Calculated properties

Formula; Space group; System; measured; Theory; Remark; Result
tetragonal Ru₂Al₃; I4/mmm; aluminum-site nickel (next to 9 Al and 5 Ru), 1 in 27; -; HISS; -; average DOS within approximately ±0.4 eV of the Fermi level 0.208 states/eV per atom
tetragonal YSc₄Pd₅; P4/mmm; (101) face, 13.0 Å film; -; r2SCAN; -; "mean NN distance 2.766 Å; film thickness t from the outermost nuclear positions 12.01 Å; shortest nearest-neighbor distance 2.660 Å"
monoclinic AlInGa₃P₅; Cm; -; -; optB88-vdW; -; effective mass of electrons 0.12 m0
τ4-FeAl₃Si₂; Pbcn; iron-site molybdenum, 1 in 4; -; HLE17; -; average DOS within approximately ±0.4 eV of the Fermi level 0.317 states/eV per atom
trigonal K₃Cl₂I; P3̄m1; (112̄0) face, 9.2 Å film; -; PBEsol; -; valence band maximum below the vacuum level 5.3 eV
monoclinic Mg₃Zn₃S₅Se; Cm; (010) face, 11.8 Å film; -; PBEsol; -; surface energy σ 0.6 J/m²
orthorhombic ordered Cd₀.₅Zn₀.₅S; Pmc2₁; (010) face, 13.8 Å film; -; BEEF-vdW; -; valence band maximum below the vacuum level 6.1 eV
rhombohedral BaIrNiZn; R3m; -; -; r2SCAN; -; formation energy -0.2 eV atom⁻¹
cubic perovskite SrSiO₃; -; silicon-site manganese, 1 in 8; -; r2SCAN; -; "a 3.676 Å; mean dopant-site bond length (CN = 6) 1.903 Å; volume change per atom 1.524 %"
hexagonal MnAu₃; P6₃/mmc; (0001) face, 4.7 Å film; -; r2SCAN; "not the ground state; doubtful"; DOS spin polarization near EF -12.98 %
orthorhombic ZnV₂O₆; Amm2; -; ZnV2O6 (C2/m): highest zone-centre phonon = 914 cm⁻¹ (powder, Raman); PBEsol+U; without LO-TO splitting; highest phonon wavenumber at q = 0 (without LO–TO splitting) 1057 cm^-1
orthorhombic Fe₅CoPdPt₃; Pmm2; -; -; PBEsol; -; "average DOS within approximately ±0.4 eV of the Fermi level 0.908 states/eV per atom; DOS spin polarization near EF -35.81 %; largest single-site spin moment (m_max) 2.926 Bohr magnetons; formation energy referenced to the Pmmm phases of Fe₅CoPt₄ and Fe₅CoPd₄ -4.421 meV/atom"